First-principles data

We ran r²SCAN on wurtzite CdTe in P63mc (-1.6% biaxial strain in the (10-10) plane) and found that its cell volume per atom is 34.7 Å³/atom. Experiment gives unstrained CdTe (F-43m) a volume of 34.01 Å³/atom (diffraction).
When Ag3 Co4 Ru1 in Pmmm is calculated with GGA-PBEsol, the cell volume per atom is 13.2 Å³/atom.
When Ge4 Hf3 Ru4 in Immm is calculated with PET-OMAD-S (machine-learned potential), the cell volume per atom is 16.0 Å³/atom.
We ran SCAN on Hg1 Pb1 Se4 Zn2 in P3m1 (remark: doubtful: the cell isn't fully relaxed) and found that its cell volume per atom is 27.6 Å³/atom.